Q: What does BEEF-vdW give for tetragonal Lu4NbV3Si4 (space group I-42m)?
A: The volume is 18.4 Å3/atom.

Q: What does DFT (r2SCAN) give for trigonal In3Ga3P4Sb2 (space group P3m1)?
A: The volume is 25.8 Å3/atom.

Q: What does CHGNet 0.3.0+D3(BJ) (machine-learned potential) give for orthorhombic SiH3I (space group Pmn2_1)?
A: The volume is 16.6 Å3/atom.
Measurements on SiH3I (P21/c) find a volume of 19.59 Å³/atom (diffraction).

Task: estimate the hybrid DFT (HSE06) result for rhombohedral In3Al2P2Sb3 (space group R3m) (uniaxial strain ∥ [1-100]: +3%).
Answer: volume 29.2 Å3/atom

Task: estimate the hybrid DFT (HSE06) result for triclinic Zn3CdAl2P2N8 (space group P1).
Answer: volume 10.8 Å3/atom

Q: What does DFT (r2SCAN) give for monoclinic Nb2V2CN3 (space group P2/m)?
A: The volume is 9.8 Å3/atom.

Task: estimate the DFT (PBEsol) result for tetragonal VIr3Al2 (space group P4/mmm).
Answer: volume 13.4 Å3/atom

Task: estimate the PET-MAD-S 1.6 (machine-learned potential) result for monoclinic Fr2KIBr2 (space group C2/m).
Answer: volume 49.0 Å3/atom